## MgFeAs in Pnma
DFT (PBE) results
magnetic moment per atom: 0.0 Bohr magnetons per atom

## HfTaTiN3 in Imm2
DFT (PBE) results
mean atomic volume: 11 Å³ per atom

## AlNbC2 in P3m1
AM05 results
theoretical electronic band gap: 0.0 eV

## Cu7Zn in P2/m
DFT (PBE) results
distance from copper to the closest atom in its first coordination shell: 2.563 Å
maximum distance from Cu to its first-shell neighbors: 2.607 Å

## ordered W0.25Mo0.75S1.5Se0.5 in P3m1, +2% biaxial strain in the (0001) plane
PBE+D3(BJ) results
relative change in the (0001) interplanar spacing: -0.679 %

## KBiO2 in R-3m
SevenNet-0 (machine-learned potential) results
remark: without LO-TO splitting
ω_max(Γ): 394 1/cm

## MoReSe4 in P-6m2
DFT (PBE) results
remark: doubtful: it includes the strain energy of another functional's geometry
formation energy per atom: -0.3 eV per atom

## Au2ZnO4 in I41/amd
revPBE+D3(BJ) results
remark: without LO-TO splitting
ω_max(Γ): 637 1/cm

## MgAg2 in Cmcm
PET-OMat-S (machine-learned potential) results
mean atomic volume: 18 Å³ per atom

## Co3Ir in Pmm2
SevenNet-0 (machine-learned potential) results
formation energy per atom: 0.0 eV per atom

## ordered FeGe0.25Si0.75 in R3, -2% biaxial strain in the (0001) plane
MACE-MPA-0 (machine-learned potential) results
E_strain: 11.51 meV/atom
average in-plane stress (σxx + σyy)/2 (tensile > 0): -8.607 GPa

## ordered Ta0.5Nb0.5As0.5P0.5 in Imm2, -3.6% biaxial strain in the (010) plane
DFT (PBE) results
density of states N(E) averaged over approximately EF ± 0.2 eV: 0.137 states/eV per atom
E_strain: 38.19 meV/atom
average in-plane stress (σxx + σyy)/2 (tensile > 0): -10.49 GPa

## YNbSe2Te2 in P-6m2, on the lattice of InNbSe2Te2
r2SCAN+D3(BJ) results
density of states N(E) averaged over approximately EF ± 0.2 eV: 1.091 states/eV per atom

## LaYAl2O6 in R32
DFT (PBE) results
formation energy per atom: -3.3 eV per atom

## ZrGeO4 in I-4m2, +3% biaxial strain in the (110) plane
HSEsol results
theoretical smallest direct gap: 4.788 eV

## ordered W0.5Mo0.5S1.5Se0.5 in P3m1, -1.5% biaxial strain in the (0001) plane
PBE+D3(BJ) results
lattice constant a: 3.133 Å
c-axis length: 12.34 Å
crystal density: 7.203 g/cm^3
average nearest-neighbour interatomic distance: 2.416 Å
distance from tungsten to the closest atom in its first coordination shell: 2.403 Å
maximum distance from W to its first-shell neighbors: 2.404 Å

## Ga2AlAs3 in Cm
GFN1-xTB (tight binding) results
B0: 59 GPa

## cubic perovskite CaMoO3, at 12 GPa
DFT (PBE) results
remark: without LO-TO splitting
ω_max(Γ): 745 1/cm

## SnSi5C6 in P3m1, +3% uniaxial strain along [0001]
DFT (PBEsol) results
lattice constant a: 3.150 Å
c-axis length: 16.05 Å
crystal density: 3.989 g/cm^3
average nearest-neighbour interatomic distance: 1.930 Å
distance from silicon to the closest atom in its first coordination shell: 1.875 Å
maximum distance from Si to its first-shell neighbors: 1.934 Å

## BiSbO4 in Cmmm
DFT (PBE) results
remark: doubtful; without LO-TO splitting
ω_max(Γ): 664 1/cm
observed: BiSbO4 (C2/c): highest zone-centre phonon 783 cm⁻¹ (powder, Raman)

## ordered Cd0.6Zn0.4S in R3m, +2% uniaxial strain along [11-20]
PET-OMat-S (machine-learned potential) results
E_strain: 1.673 meV/atom
longitudinal stress in uniaxial tension (+) or compression (−): 1.131 GPa

## BiAsTa2O4S4, 2D slab
WC results
remark: doubtful
conduction band minimum below the vacuum level: 4.1 eV

## ordered Al2BiAs0.5Sb0.5 in P-42m
DFT-LDA results
minimum optical phonon frequency ω_min at the Γ point (imaginary modes negative): 49.40 1/cm

## MgCr2O4 in I41/amd, +3% biaxial strain in the (001) plane, other dimensions held
DFT (PBEsol) results
average electron effective mass: 0.88 m_0